Simulation summary

Compound, Space group, expt., Theory, Formation energy [eV per atom]
MgLuCu3Ag, R3m, -, r²SCAN-L, -0.18
Sn2ZrS4Se2, P3m1, -, LDA, -0.82
Sr2Sn4SbAs3, Cm, -, PET-OMAD-S (machine-learned potential), -0.53
AgHg2InSe2S2, Cm, -, PET-MAD-S 1.6 (machine-learned potential), -0.37
WCu4Al, Cmmm, -, r2SCAN, 0.13
HgMoO4, C2/c, -, r²SCAN+D3(BJ)-ATM, -1.59
Ag2HgSnSTe3, Cm, -, PET-OMAD-S (machine-learned potential), -0.12
WRuIr2, I4/mmm, -, SOGGA, -0.23
ordered SrMgAgSi1.5Ge0.5, C2, -, r2SCAN, -0.41
TlGa2Al3As6, P3m1, -, SOGGA, -0.20
NaAlSe2, I4/mcm, -, PBEsol, -1.01
ordered W0.5Mo0.5Ni, Pm, -, PBEsol, -0.03
MgLaRh4, F-43m, -, r2SCAN, -0.47
Sc2AsPS8, P1, -, HSE06+D3(BJ), -1.11
GaAl6As7, I-4m2, -, LDA, -0.44
Sr2InSbO6, C2/m, -, optB88-vdW, -2.48
RhSb, P2_13, -, r2SCAN, -0.28
IrRu, R-3m, -, PBEsol, -0.01
MgNiAgIn, F-43m, -, AM05, -0.15
LiInS2, R3m, -, PBEsol, -0.87
Hf2ZrMoSi2, Fmm2, -, PET-OMAD-S (machine-learned potential), -0.68
Sr2PbO4, P21/m, "Sr2PbO4 (Pbam): formation enthalpy -1565 kJ/mol (powder, 298.15 K, isoperibol solution calorimetry in 6M HCl)", MACE-MPA-0 (machine-learned potential), -2.04
InGa5N6, P3m1, -, r²SCAN+D3(BJ)+SOC, -0.55
AgSn2Te3, Immm, -, rMS-RPBEl, -0.19
AlAs, -, formation enthalpy -27.8 kcal/mol (298 K), WC, -0.46
ordered Mg0.5Cd0.5Pd, Fm-3m, -, r²SCAN+D3(BJ)-ATM, -0.59
Mg6Al2N, Fm-3m, -, r²SCAN+SOC, -0.19
BaCuSn, P-6m2, -, r2SCAN, -0.44
ordered Sr0.5Ca1.5Ag3Al, R3m, -, PET-MAD-S 1.6 (machine-learned potential), -0.27
Ba2Zn3, P-3m1, -, vdW-DF-cx, -0.08
Al3GaSe2S2, Pm, -, rVV10, -0.81
In2Al5P4As3, R3m, -, PBEsol, -0.39